DFT results

Q: What does r²SCAN give for Ba₂UAg₂S₅ [C2/m]?
A: The conduction-band effective mass is 2.54 m0.

Q: What does LDA give for K2O [P42/mnm] (remark: doubtful)?
A: The hole effective mass (harmonic mean over directions) is 3.567 m0.

Q: What does LDA give for Zr₂Ti₂C₃ [C2/m] (under +1.5% shear between [001] and [010])?
A: The calculated E_gap is 0.0 eV.

Q: What does HSEsol give for CoFe₈Ni₃ [P2/m]?
A: The density of states within about 0.4 eV of the Fermi energy is 0.222 states/eV per atom, the near-EF spin polarization is 3.89 % and the highest spin moment of any atom is 3.326 μB.

Q: What does HISS give for MnFeCo₂Pd₆ [P2₁/m]?
A: The magnetic moment per atom is 1.4 μB/atom.

Task: estimate the r2SCAN+rVV10 result for Mn₄GeTe₅ [R3̄m] (remark: not the ground state).
Answer: magnetic moment per atom 2.0 μB/atom

Task: estimate the TM result for 9R-barium metasilicate ((0001)-plane biaxial strain: +0.75%).
Answer: conduction-band effective mass 0.41 m0

Task: estimate the GGA-PBEsol result for GdAu2Mg [Fm-3m] (on the lattice of GdAu2Li).
Answer: density of states within about 0.2 eV of the Fermi energy 0.615 states/eV per atom, average electron speed at the Fermi level 6.488 10⁵ m/s, near-EF spin polarization -3.11 %, polycrystalline shear modulus in the Voigt-Reuss-Hill approximation 19.25 GPa, Hill-averaged Young's modulus 54.43 GPa and C11 133.3 GPa

Task: estimate the GGA-PBEsol result for Hf₄Mo₃ [R3̄m].
Answer: lowest q = 0 optical phonon frequency ν_opt (minus sign if imaginary) 63.43 cm^-1

Task: estimate the r²SCAN result for AlB4N5 [I-4].
Answer: ΔEf -1.2 eV atom⁻¹

Task: estimate the PET-OMat-S+D3(BJ) (machine-learned potential) result for Pb5ZnSTe5 [P3m1].
Answer: V/N 39 Å^3/atom

Q: What does PBEsol+DMFT give for Ca₂MnRh₃ [R3̄m]?
A: The largest local d moment surviving at long times in the paramagnet is 3.518 μB and the largest instantaneous d-shell magnetic moment is 3.677 μB.

Q: What does TASK give for ordered Ca₃Mo₀.₅W₀.₅O₆ [R3̄] (ε_[112̄0] = +3%, uniaxial)?
A: The calculated Eg (direct) is 3.493 eV.

Task: estimate the GGA-PBEsol result for ordered Hf₀.₈Zr₀.₂Mn [P4/mmm] (ferromagnetic configuration) (remark: doubtful: the run may have ended in a false, metastable or unconverged electronic or spin state).
Answer: density of states within about 0.4 eV of the Fermi energy 1.369 states/eV per atom, near-EF spin polarization -27.29 % and highest spin moment of any atom 0.804 μB

Task: estimate the HSE06+D3 result for beta-TeO2 [Pbca] (at 2 GPa).
Answer: unit-cell parameter a 5.292 Å, lattice parameter b 5.582 Å, c 11.98 Å, ρ 5.991 g/cc, average nearest-neighbor distance ⟨dNN⟩ 1.897 Å and shortest Te nearest-neighbour distance 1.892 Å
As measured, TeO2 (Pbca) has a = 5.464, b = 5.607, c = 12.035 Å (diffraction, on the paper's own axes). As measured, TeO2 (tellurite, Pbca) at ambient pressure has a density of 5.9 g/cm³ (specific gravity of mineral).

Task: estimate the MS2 result for AgAlIBr₃ [P1].
Answer: conduction-band effective mass 0.39 m0

Task: estimate the r²SCAN result for Mo₄Ru₆CoNi [Cm] (ε_[001] = +1.5%, uniaxial).
Answer: calculated E_gap 0.0 eV

Task: estimate the HSE result for LaBiS [P4/nmm] (-2.4% biaxial strain in the (001) plane, other dimensions held).
Answer: calculated E_gap 0.0 eV

Task: estimate the rev-vdW-DF2 result for HfZrVS6 [P312].
Answer: V/N 20 Å^3/atom

Q: What does GGA-PBEsol give for Cs2InBiBr6 [Fm-3m] (+2% biaxial strain in the (001) plane)?
A: The calculated Eg (direct) is 0.534 eV.

Q: What does PET-OMat-S (machine-learned potential) give for Co₃AlNi₄ [P2/m]?
A: The polycrystalline shear modulus in the Voigt-Reuss-Hill approximation is 81.51 GPa, the Hill-averaged Young's modulus is 212.3 GPa, the νH is 0.302, the isotropic aggregate VP is 5.912 km s⁻¹, the aggregate shear-wave velocity VS is 3.148 km s⁻¹ and the elastic-constant Debye temperature TD is 469.9 K.

Q: What does r²SCAN give for Ba₄ZrAgO₈ [Cmmm]?
A: The ρ is 6.282 g/cc, the average nearest-neighbor distance ⟨dNN⟩ is 2.230 Å, the unit-cell parameter a is 5.922 Å, the lattice parameter b is 13.26 Å, the c is 5.902 Å and the mean bond length between the Zr site and its 6 nearest neighbours is 2.083 Å.

Task: estimate the LDA result for AuSbTe [C2/m].
Answer: density of states within about 0.2 eV of the Fermi energy 0.277 states/eV per atom

Task: estimate the PBEsol+U result for AgCuCl₆ [R3̄] (under 3 GPa).
Answer: calculated E_gap 0.0 eV